Calculated properties

BaSrNI (space group R3m) by DFT-PBEsol → frequency of the lowest Γ-point optical mode (negative values denote imaginary frequencies) 57.29 cm^-1, mean clamped-ion dielectric constant 6.101, zero-frequency electronic refractive index (directional average) 2.470
In4TeSe2S (space group P3m1) by PET-OMat-S+D3(BJ) (machine-learned potential) → bulk modulus B_0 28 GPa
Ir2CoNi5Si8 (space group Pm), at 1.5 GPa by DFT-PBE → longest center-to-vertex distance in the Co coordination polyhedron 2.846 Å, ΔV/V -0.814 %
TlMnTaO4 (space group P4322) by DFT-r2SCAN → calculated band gap on the k-point mesh, which may exceed the true gap (0 if below 0.1 eV) 2.00 eV
VZr (space group Pm-3m), +2.4% uniaxial strain along [001] by DFT-r2SCAN → net magnetization 0.00 μB per atom
γ′-tetracobalt nitride by SevenNet-l3i5 (machine-learned potential) → bulk modulus B_0 204 GPa
NbMo3S7Se (space group P3m1) by GFN1-xTB (tight binding) (remark: doubtful: it relaxed to a cell whose proportions differ from the given one's by over 8%; without LO-TO splitting) → highest phonon wavenumber at q = 0 (without LO–TO splitting) 406 cm^-1
Sn2GeSiO8 (space group C2), -1.5% uniaxial strain along [100] by RPBE → elastic strain energy 0.213 meV atom⁻¹, axial stress under uniaxial loading (tensile positive) -0.249 GPa
HfTa3O8 (space group P4/mmm) by DFT-PBE (remark: doubtful) → electronic density of states near the Fermi level (within about 0.4 eV) 0.749 states/eV per atom
YScInN3 (space group Imm2) by DFT-PBEsol (remark: without LO-TO splitting) → highest phonon wavenumber at q = 0 (without LO–TO splitting) 531 cm^-1
ZrO2 (space group Pca21) by DFT-r2SCAN → average volume per atom 11.4 Å³/atom [expt.: volume = 11.28 Å³/atom (diffraction)]
Ge2SiC (space group Pmm2), at 6 GPa by DFT-PBEsol → cell parameter a 3.277 Å, b lattice parameter 3.734 Å, lattice constant c 10.34 Å, density 4.864 g/cm^3, average distance from each atom to its closest neighbor 2.127 Å, shortest bond length from C to its first coordination sphere 1.890 Å
Sr2ZrTiO6 (space group P4/mmm) by DFT-PBE → average volume per atom 13.5 Å³/atom
gallium(II) sulfide (space group R-3m), -3% uniaxial strain along [1-100], other dimensions held by DFT (LDA) → elastic strain energy 7.048 meV atom⁻¹, axial stress under uniaxial loading (tensile positive) -3.710 GPa
NbPF (space group P-6m2) by PBE+D3(BJ) → density 5.138 g/cm^3, average distance from each atom to its closest neighbor 2.411 Å, cell parameter a 2.889 Å, lattice constant c 12.78 Å, mean F-site bond distance (CN = 3) 2.230 Å
NaLiGa2Te4 (space group P-42c) by DFT-PBEsol → density 4.506 g/cm^3, average distance from each atom to its closest neighbor 2.688 Å, cell parameter a 6.676 Å, lattice constant c 11.24 Å
Ba2CrNiO6 (space group P4/mmm) by PET-OMat-S (machine-learned potential) (remark: doubtful: it relaxed to a cell whose proportions differ from the given one's by over 8%) → average volume per atom 13.1 Å³/atom
PdNi3Si4 (space group Pm), -1.5% biaxial strain in the (001) plane by GFN1-xTB (tight binding) (remark: doubtful: it relaxed to a cell whose proportions differ from the given one's by over 8%) → elastic strain energy 2.696 meV atom⁻¹, average in-plane stress (σ_xx + σ_yy)/2 (tensile > 0) -1.727 GPa
BeCd2ZnSe4 (space group Pm), +0.75% biaxial strain in the (100) plane by DFT-PBE → longest center-to-vertex distance in the Cd coordination polyhedron 2.654 Å, strain along the (100) plane normal -0.449 %
CsCl-type nickel monoaluminide, -1.6% biaxial strain in the (111) plane by DFT-PBE (remark: without LO-TO splitting) → highest phonon wavenumber at q = 0 (without LO–TO splitting) 320 cm^-1
Fe3Mn2Ni7 (space group Pmmm) by MACE-MPA-0 (machine-learned potential) → formation enthalpy -0.06 eV atom⁻¹
rock-salt ZrN (space group Fm-3m) by DFT-PBE → electronic density of states near the Fermi level (within about 0.2 eV) 0.336 states/eV per atom
α-lithium gallium oxide by PBE0@PBE → calculated band gap 6.46 eV [expt.: LiGaO2 (orthorhombic, Pna21): band gap = 5.6 eV]
rock-salt PbTe (space group Fm-3m) by PET-OMAD-S (machine-learned potential) → bulk modulus B_0 40 GPa [expt.: bulk modulus = 38.9 GPa (6-coordinated)]
copper by DFT-PBE → average volume per atom 12.0 Å³/atom [expt.: volume = 11.83 Å³/atom (diffraction)]
clinopyroxene calcium magnesium metasilicate, +1% biaxial strain in the (001) plane by rigid-ion Morse (force field) → elastic strain energy 1.293 meV atom⁻¹, average in-plane stress (σ_xx + σ_yy)/2 (tensile > 0) 1.766 GPa
Sc3In2N5 (space group R-3m) by DFT-PBEsol → cell parameter a 3.222 Å, lattice constant c 39.18 Å, density 6.147 g/cm^3, average distance from each atom to its closest neighbor 2.262 Å, shortest bond length from In to its first coordination sphere 2.305 Å, longest center-to-vertex distance in the In coordination polyhedron 2.308 Å
CaPbSn2O6 (space group P4/mmm) by DFT-r2SCAN → cell parameter a 4.051 Å, lattice constant c 8.106 Å, density 7.249 g/cm^3, average distance from each atom to its closest neighbor 2.185 Å
ordered Sn0.2Si0.3Ge0.5 (space group I-4m2), -1.5% biaxial strain in the (100) plane by GFN1-xTB (tight binding) → elastic strain energy 4.218 meV atom⁻¹, average in-plane stress (σ_xx + σ_yy)/2 (tensile > 0) -1.729 GPa
VMnAl2B2 (space group Amm2), +1% biaxial strain in the (001) plane by DFT-PBEsol → longest center-to-vertex distance in the B coordination polyhedron 1.732 Å, strain along the (001) plane normal -0.907 %
ordered Zn0.5Cd0.5Se (space group P3m1) by DFT-r2SCAN → average volume per atom 25.7 Å³/atom
CrTiCN (space group Cm) by DFT-PBEsol → cell parameter a 5.062 Å, b lattice parameter 2.991 Å, lattice constant c 5.044 Å, density 5.824 g/cm^3, average distance from each atom to its closest neighbor 2.052 Å, interaxial angle β in the conventional cell 110.0 °